DFT results

compound & symmetry & system & functional & remark & ω$_{max}$(Γ) [1/cm] & expt. \\
\hline
AgZn$_{2}$AlTe$_{4}$ & I-42m & - & PET-OMat-S (machine-learned potential) & without LO-TO splitting & 300 & - \\
HfZr$_{2}$Cu & P4/mmm & ε$_{biax}$ = +1.6% in the (001) plane, all other strains zero & LDA & without LO-TO splitting & 175 & - \\
ordered AlP$_{0.8}$As$_{0.2}$ & I-4 & at a pressure of 0.5 GPa & PBEsol & without LO-TO splitting & 434 & - \\
CrB-type YGe & Cmcm & - & r2SCAN & without LO-TO splitting & 207 & - \\
Rh$_{5}$Ni & P4/mmm & - & PBEsol & without LO-TO splitting & 258 & - \\
ordered Mg$_{0.5}$Zn$_{0.5}$RbF$_{3}$ & Fm-3m & - & PBEsol & without LO-TO splitting & 474 & - \\
KSnFI$_{2}$ & P2$_{1}$/m & +3% equibiaxial strain in (001) & r²SCAN+D3(BJ) & without LO-TO splitting & 414 & - \\
AsCu3 & Pm-3m & at 3 GPa & PET-OMAD-S (machine-learned potential) & without LO-TO splitting & 202 & - \\
MgLaSn$_{2}$ & P4/mmm & - & optB88-vdW & without LO-TO splitting & 183 & - \\
ZnSe & P42/mnm & - & r2SCAN & without LO-TO splitting & 229 & ZnSe (zincblende, F-43m): highest zone-centre phonon = 207 cm⁻¹ (Raman scattering) \\
Ag5BrI4 & I4/mmm & on the lattice of Na5BrI4 & r2SCAN & without LO-TO splitting & 121 & - \\
La4RuCu & Cmmm & - & PBEsol & without LO-TO splitting & 144 & - \\
Mo$_{4}$N$_{3}$ & R-3m & - & PET-MAD-S 1.6 (machine-learned potential) & without LO-TO splitting & 592 & - \\
TaMo8 & I4/mmm & at 1.5 GPa & PBEsol & without LO-TO splitting & 277 & - \\
Cu$_{5}$AuIn$_{2}$ & I4/mmm & - & PBEsol & without LO-TO splitting & 220 & - \\
Y$_{2}$InS & R-3m & - & PBEsol & without LO-TO splitting & 316 & - \\
CaMg$_{2}$Au$_{2}$ & I4/mmm & - & LDA & without LO-TO splitting & 328 & - \\
HCl & P6$_{3}$mc & - & PET-OMat-S (machine-learned potential) & without LO-TO splitting & 2843 & HCl (Cmc21): highest zone-centre phonon = 2748 cm⁻¹ (77 K, vibrational spectroscopy) \\
Pd$_{3}$TeS$_{3}$Se$_{2}$ & Cm & - & r2SCAN & without LO-TO splitting & 279 & - \\
GaAlAsN & P3m1 & - & PET-OMAD-S (machine-learned potential) & without LO-TO splitting & 650 & - \\
CaIn$_{2}$PbBr$_{6}$ & R3 & uniaxially strained by +3% along [0001] & r2SCAN & without LO-TO splitting & 179 & - \\
K2RbH2F & I4/mmm & (001) in-plane biaxial strain of -0.75% & r2SCAN & without LO-TO splitting & 754 & - \\
SrAs & Immm & - & PBEsol & without LO-TO splitting & 249 & - \\
NbPt$_{2}$ & P6/mmm & at a pressure of 12 GPa & HSE06 & without LO-TO splitting & 210 & - \\
B2Al4P5As & P3m1 & +1.5% biaxial strain in the (0001) plane & PBEsol & without LO-TO splitting & 705 & - \\
MoCo$_{3}$ & Pmmn & - & PBEsol & without LO-TO splitting & 297 & - \\
Cs$_{2}$K$_{2}$ZnP$_{2}$ & R-3m & ε$_{biax}$ = +1.5% in the (11-20) plane, all other strains zero & r2SCAN & without LO-TO splitting & 405 & - \\
MnCoF$_{6}$ & R-3 & - & PBEsol & not the ground state; without LO-TO splitting & 556 & - \\
Rb$_{2}$BiSbO$_{4}$ & C2 & uniaxially strained by +3% along [100] & r2SCAN & without LO-TO splitting & 609 & - \\
alpha-RuP4 & P21/c & - & PET-OMAD-S (machine-learned potential) & without LO-TO splitting & 498 & - \\
MgFeF$_{6}$ & R-3 & - & r2SCAN & without LO-TO splitting & 614 & - \\
Ca$_{8}$CdPd$_{3}$ & P422 & - & MACE-MPA-0 (machine-learned potential) & without LO-TO splitting & 184 & - \\